DFT results

VFeSb [P63/mmc] by hybrid DFT (HSE06) (remark: doubtful: it includes the strain energy of another functional's geometry) -> E_form 0.1 eV/atom
tetragonal strontium titanium trioxide [I4/mcm], Lu_{Sr}, 1 in 8 by DFT (r2SCAN) -> theoretical max. energy gap near EF 2.651 eV, theoretical energy gap between occupied and unoccupied states 0.000 eV; vs measured: SrTiO3 (perovskite, I4/mcm): band gap = 3.25 eV (single crystal, 8 K, time-gated photoluminescence)
Mg2C3 (dimagnesium tricarbide) [Pnnm] by AM05 -> E_form 0.2 eV/atom; vs measured: formation enthalpy = 79.5 kJ/mol, or 0.165 eV/atom (298 K)
Sc5Al3N8 [R-3m], As substituting for N (site 3 of 4), 12.5% As by DFT (r2SCAN) -> a-axis length 3.107 Å, c 63.45 Å, average bond length at the dopant site (6 nearest neighbors) 2.689 Å, relative change in volume per atom 8.309 %
Rh3Al4 (0001) [R-3m], 20.2 Å film by hybrid DFT (HSE06) -> theoretical bandgap 0.0 eV
NbRhPtPd [I-4m2], neutral Rh vacancy, 32-atom cell by DFT (r2SCAN) -> DOS within ~0.4 eV of EF 0.631 states/eV per atom
Pt5Te [C2/m] by vdW-DF3-opt2 -> DOS within ~0.4 eV of EF 0.904 states/eV per atom
Mg2InRu3Co6C3 [C2/m] by DFT-PBEsol -> mean bond length at the Mg site for 12-fold coordination 2.724 Å, mean bond length at the In site for 12-fold coordination 2.732 Å
Zn2Si2PSb2As [C2] by DFT-PBEsol -> bulk modulus K 67 GPa
Ru5Co2 [R-3m] by DFT-PBEsol -> mean atomic volume 13 Å^3/atom
InAl5 (110) [P4/mmm], 6.3 Å film by hybrid DFT (HSE06) (remark: doubtful: it includes the strain energy of another functional's geometry) -> specific surface energy 0.7 J m⁻²
MnIrCl6 [C2], sheet, 1 layer by HLE17 -> largest atomic spin magnetic moment 4.310 μ_B
Ti8Ir2AgAu [I4/mmm] by MACE-MPA-0 (machine-learned potential) -> E_form -0.5 eV/atom
Sr2MgAg [Fm-3m], La_{Sr}, 1 in 16 by rSCAN -> DOS within ~0.4 eV of EF 0.794 states/eV per atom
PbBi2S4 [R-3m], sheet, 2 layers by HISS+SOC -> theoretical bandgap 1.0 eV
Ba2SrAu2Zn2As4 [C2/m] by PET-MAD-S 1.6+D3(BJ) (machine-learned potential) -> Hill shear modulus 31.61 GPa, VRH-averaged elastic modulus E 80.18 GPa, largest normal-mode wavenumber at the simulation cell's Brillouin-zone center 206.4 cm-1, mixing energy relative to Ba3Au2Zn2As4 and Sr3Au2Zn2As4 in the P-3m1 structure 6.531 meV per atom, polycrystalline Poisson's ratio ν (Hill average) 0.268, polycrystalline longitudinal elastic wave velocity vl 3.735 km/s